{"compound": "Ca2RuH6", "space_group": "Fm-3m", "method": "GGA-PBEsol", "maximum zone-centre vibrational frequency of the computational cell [cm^-1]": 1824}
{"compound": "trigonal BaSi2", "space_group": "P-3m1, no. 164", "system": "under 2 GPa pressure", "observed": "BaSi2 (P-3m1) at ambient pressure: volume = 25.20 Å³/atom (diffraction)", "method": "HSE", "volume per atom [Å3/atom]": 24.4}
{"compound": "Li2InAsS4", "space_group": "I-42m, no. 121", "method": "GGA-PBEsol", "remark": "doubtful", "static ε_r": 21.4}
{"compound": "NbZn", "space_group": "P4/mmm, no. 123", "method": "r2SCAN+SOC", "formation energy per atom [eV per atom]": -0.12}